{"formula": "Ga7Te10", "sg": "R32", "xc": "r²SCAN+rVV10", "volume [Å³/atom]": 31.4, "measured": "volume = 31.10 Å³/atom (diffraction)"}
{"formula": "potassium graphite (KC8)", "xc": "r²SCAN", "volume [Å³/atom]": 12.5}
{"formula": "NaHoGe2Te4", "sg": "#55", "xc": "r²SCAN+rVV10", "volume [Å³/atom]": 29.8}
{"formula": "Li9Ag3As4", "sg": "#121", "xc": "r²SCAN+rVV10", "volume [Å³/atom]": 15.0}
{"formula": "Mg3InN", "sg": "#221", "xc": "r²SCAN", "volume [Å³/atom]": 16.6}
{"formula": "ordered Ba0.5Ca0.5O2", "sg": "#14", "xc": "r²SCAN", "volume [Å³/atom]": 14.6}
{"formula": "SrRhGe3", "sg": "I4mm", "xc": "r²SCAN", "volume [Å³/atom]": 20.1}
{"formula": "SrCa2SiO5", "sg": "#14", "xc": "r²SCAN", "volume [Å³/atom]": 13.8}
{"formula": "In2Ga13SbO24", "sg": "#1", "xc": "r²SCANh", "volume [Å³/atom]": 11.2}
{"formula": "MoHg7As6P6O", "sg": "P1", "xc": "r²SCAN+rVV10", "volume [Å³/atom]": 23.5}
{"formula": "Cd3SnSF6", "sg": "#1", "xc": "r²SCAN", "volume [Å³/atom]": 16.1}
{"formula": "ZnSiO2(OH)2", "sg": "Pc", "xc": "r²SCAN+D4", "volume [Å³/atom]": 9.8}
{"formula": "NbCu3Pb10", "sg": "#87", "xc": "r²SCAN", "volume [Å³/atom]": 25.2}
{"formula": "LiMg2AlTeSe3", "sg": "P-3m1", "xc": "r²SCAN+rVV10", "volume [Å³/atom]": 22.9}
{"formula": "Sr3Ge7Si5O27", "sg": "P1", "xc": "HSE", "volume [Å³/atom]": 12.9}
{"formula": "scandium monogermanide (ScGe)", "sg": "#63", "xc": "GGA-PBEsol", "volume [Å³/atom]": 18.6}